When rhombohedral Bi2RuFeO6 [R3] is calculated with PET-OMat-S (machine-learned potential) (remark: not the ground state), the K0 is 104 GPa.
When trigonal Mg2ZnO3 [P3m1] is calculated with PBEsol, the cell volume per atom is 12 Å^3/atom.
We ran PBE on hexagonal HfZrW2Si2 [P-62m] (remark: doubtful) and found that its density of states N(E) averaged over approximately EF ± 0.4 eV is 0.815 states/eV per atom.
We ran r2SCAN on CaAuAs [P63/mmc] (remark: without LO-TO splitting) and found that its highest Γ-point phonon frequency is 221 cm⁻¹.
We ran PET-OMAD-S+D3(BJ) (machine-learned potential) on MgZn3O4 [P3m1] (+1.6% uniaxial strain along [1-100]) and found that its energy difference ΔE with respect to the unstrained lattice is 0.987 meV/atom and its σ (uniaxial, tension positive) is 1.757 GPa.
When tetragonal La2AgInSb4 [P-4m2] (at 1.5 GPa) is calculated with r2SCAN, the density of states N(E) averaged over approximately EF ± 0.2 eV is 0.387 states/eV per atom.
We ran AM05 on hexagonal TaWCo6 [P-6m2] ((11-20) biaxial strain, ε = -0.75%) and found that its calculated electronic band gap is 0.0 eV.
We ran MACE-MPA-0 (machine-learned potential) on tetragonal Mn3Co6Ga2Si [I4/mmm] ((001) biaxial strain, ε = +0.5%) and found that its cell volume per atom is 12 Å^3/atom.
We ran r2SCAN+D3(BJ) on orthorhombic Mo3WS8 [Imm2] ((010) biaxial strain, ε = +2%) and found that its a is 3.233 Å, its lattice constant b is 24.49 Å, its cell parameter along the c axis is 5.600 Å, its mass per unit volume is 5.454 g/cm³, its average nearest-neighbor distance is 2.415 Å and its minimum first-shell distance around S is 2.409 Å.
When cubic IrCuAl [F-43m] is calculated with PBE, the E_form is 0.0 eV per atom.
When CdI2-type hafnium(IV) selenide ((0001) biaxial strain, ε = +3%) is calculated with LDA, the lowest ω_opt(Γ) (< 0 if imaginary) is 95.07 cm⁻¹.
When tetragonal Sc2TaVO8 [I-4] ((001) biaxial strain, ε = -1.5%) is calculated with PBEsol, the hole effective mass (harmonic mean over directions) is 2.006 mₑ, the energy difference ΔE with respect to the unstrained lattice is 6.256 meV/atom and the average in-plane normal stress (+ tensile, − compressive) is -6.495 GPa.
When zinc blende ZnS ((001) biaxial strain, ε = -1%) is calculated with PBEsol (remark: without LO-TO splitting), the highest Γ-point phonon frequency is 286 cm⁻¹. As measured, unstrained ZnS (F-43m) has a highest zone-centre phonon of 278 cm⁻¹ (at 16 K, by Raman scattering).
When tetragonal Ni3Zn2Ga [P4/mmm] is calculated with MACE-MPA-0 (machine-learned potential), the cell volume per atom is 12 Å^3/atom.
We ran PBEsol on monoclinic MgGeZn2O4 [Pm] (remark: doubtful) and found that its hole effective mass (harmonic mean over directions) is 1.791 mₑ.
We ran PBE on orthorhombic Hf3N2O3 [Cmcm] (uniaxially strained by +2.25% along [001]) and found that its hole effective mass (harmonic mean over directions) is 0.925 mₑ, its energy difference ΔE with respect to the unstrained lattice is 5.298 meV/atom and its σ (uniaxial, tension positive) is 5.425 GPa.
When In2Al2N3P [Pmm2] (+1.5% biaxial strain in the (001) plane) is calculated with r2SCAN, the cell volume per atom is 15 Å^3/atom.
When CaRhO3 [Cmcm] is calculated with PBEsol, the net spin moment is 0.2 μB per atom.
We ran PBE on tetragonal Hf2ZrTiO8 [I-42m] (uniaxially strained by +0.8% along [100]) and found that its electron effective mass m* is 2.72 mₑ.
We ran PBE on NiSi2 [I4/mmm] and found that its mass per unit volume is 4.946 g/cm³, its average nearest-neighbor distance is 2.334 Å, its a is 3.313 Å, its cell parameter along the c axis is 7.027 Å and its shortest Ni–X distance (X any atom) is 2.334 Å. In the lab, NiSi2 (Fm-3m) shows a density of 4.83 g/cm³.
When orthorhombic GeSiO4 [Cmmm] is calculated with PBEsol, the electron effective mass m* is 0.32 mₑ.
When trigonal tin(IV) oxide [P3_221] (at 16 GPa) is calculated with PBE, the cell volume per atom is 11 Å^3/atom. When SnO2 (P42/mnm) at ambient pressure is measured, the volume is 11.92 Å³/atom (diffraction).
When orthorhombic LiFeRhO4 [Imma] is calculated with r2SCAN, the net spin moment is 0.6 μB per atom.
When tetragonal BaPbHf2O6 [P4/mmm] ((001) biaxial strain, ε = -1.6%) is calculated with r2SCAN+SOC, the hole effective mass (harmonic mean over directions) is 0.533 mₑ, the energy difference ΔE with respect to the unstrained lattice is 9.271 meV/atom and the average in-plane normal stress (+ tensile, − compressive) is -6.703 GPa.
When tetragonal PbZn2PSb [P4mm] (in the PbZn2PAs lattice) is calculated with PBE (remark: doubtful), the density of states N(E) averaged over approximately EF ± 0.2 eV is 0.215 states/eV per atom.
We ran PET-MAD-S 1.6 (machine-learned potential) on monoclinic Ta4WTiC6 [C2/m] ((100)-plane biaxial strain: +2.4%, cell clamped out of plane) and found that its energy difference ΔE with respect to the unstrained lattice is 21.80 meV/atom and its average in-plane normal stress (+ tensile, − compressive) is 12.79 GPa.
We ran GFN1-xTB (tight binding) on InGaN2 [P3m1] (-1% biaxial strain in the (0001) plane) (remark: without LO-TO splitting) and found that its highest Γ-point phonon frequency is 471 cm⁻¹.
When Cd2SeTe [R3m] (+1% biaxial strain in the (0001) plane) is calculated with bond-order (force field) (remark: without LO-TO splitting), the highest Γ-point phonon frequency is 212 cm⁻¹.
We ran MACE-MPA-0 (machine-learned potential) on RuNiCuAl [P4mm] and found that its polycrystalline shear modulus in the Voigt-Reuss-Hill approximation is 65.20 GPa, its aggregate Young's modulus Y (VRH) is 174.5 GPa, its C11 is 234.6 GPa, its C12 is 131.3 GPa, its C13 is 169.3 GPa and its C33 is 209.7 GPa.
When trigonal TiZrS4 [P-3m1] is calculated with PBE (remark: doubtful: it includes the strain energy of another functional's geometry), the E_form is -1.4 eV per atom.
When orthorhombic Hf3SnO8 [Amm2] is calculated with LDA, the cell volume per atom is 11 Å^3/atom.
We ran PBEsol on cubic lanthanum vanadium trioxide [Pm-3m] and found that its density of states N(E) averaged over approximately EF ± 0.2 eV is 0.545 states/eV per atom.